Computed values

| Crystal | Space group | Method | Volume [Å³/atom] | lab value |
|---|---|---|---|---|
| orthorhombic W6TaMnSe16 | Amm2 | r²SCAN+rVV10 | 20.8 | - |
| monoclinic Zn8AgSb16F63 | Cm | rev-vdW-DF2 | 15.0 | - |
| double perovskite tricalcium tungstate | - | r2SCAN | 12.8 | volume = 12.91 Å³/atom (diffraction) |
| rhombohedral ordered Ba0.5Sr0.5O | R-3m | r²SCAN+rVV10 | 18.9 | - |